MnGa2F6 (Pnma) by r²SCAN+U => heat of formation -2.64 eV per atom
SrV3O7 (Pmmn, no. 59) by r²SCAN+U => heat of formation -2.72 eV per atom
NaAlH4 (I41/a) by r²SCAN => heat of formation -0.21 eV per atom [measured: formation enthalpy = -115.5 kJ/mol, or -0.1995 eV/atom (298 K)]
Heusler ScPd2Sn by r²SCAN+rVV10 => heat of formation -0.91 eV per atom
Y2CoRu3 (R-3m, no. 166) by r²SCAN => heat of formation -0.26 eV per atom
Sc7Pt2Te2 (Imm2, no. 44) by r²SCAN+rVV10 => heat of formation -1.06 eV per atom
Li4LaP2 (R-3m) by r²SCAN => heat of formation -0.98 eV per atom
SbTe (P-3m1, no. 164) by r²SCAN+rVV10 => heat of formation -0.11 eV per atom
Zr5Sn3 (P63/mcm, no. 193) by GGA-PBEsol => heat of formation -0.63 eV per atom [measured: formation enthalpy = -570 kJ/mol]
FeSi-type osmium monosilicide by r²SCAN => heat of formation -0.37 eV per atom [measured: formation enthalpy = -65.2 kJ/mol (298 K)]
Cs4AsH (C2/c, no. 15) by HSE => heat of formation -0.22 eV per atom
SrAl2Se4 (C2/c, no. 15) by r²SCAN => heat of formation -1.37 eV per atom